DFT (LDA) run on trigonal Hg2SeTe2Zn in P3m1, trigonal finished: compression modulus = 52 GPa
DFT-PBEsol run on rhombohedral I6LuNa3 in R3, rhombohedral finished: compression modulus = 15 GPa
DFT-PBEsol run on Mg2Pb3S5 in R-3m finished: compression modulus = 66 GPa
HSEsol run on Y2SiS in R-3m finished: compression modulus = 78 GPa
HSEsol run on cubic CuInNbNi in F-43m, cubic finished: compression modulus = 179 GPa
DFT-PBEsol run on monoclinic ordered In3AsSe1.5S0.5 in C2, monoclinic finished: compression modulus = 66 GPa
MACE-MPA-0 (machine-learned potential) run on NbIr2 in Cmcm finished: compression modulus = 294 GPa
DFT-PBEsol run on Na2AgBr3 in Immm finished: compression modulus = 28 GPa
DFT-PBEsol run on Rb3ScAl2Sb3H3 in R3 finished: compression modulus = 24 GPa
MACE-MPA-0 (machine-learned potential) run on hexagonal C2InV4Zn in P-6m2, hexagonal finished: compression modulus = 172 GPa
DFT-PBEsol run on orthorhombic BO2SY in Cmc21, orthorhombic finished: compression modulus = 66 GPa
DFT-PBEsol run on tetragonal Au8ScTa in P4/m, tetragonal finished: compression modulus = 176 GPa
MACE-MPA-0 (machine-learned potential) run on monoclinic BaCu6Ga3Sr2 in C2/m, monoclinic finished: compression modulus = 46 GPa
DFT-PBEsol run on tetragonal ordered AlP0.8As0.2 in I-4m2, tetragonal finished: compression modulus = 84 GPa
DFT-PBEsol run on rhombohedral BaO3Ti in R3m, rhombohedral, at 16 GPa finished: compression modulus = 249 GPa; vs observed: BaO3Ti (rhombohedral perovskite, R3m): bulk modulus 124 GPa (175 K, high-pressure neutron powder diffraction)
PET-OMAD-S (machine-learned potential) run on Mg3Cu2Tl in P4/mmm finished: compression modulus = 52 GPa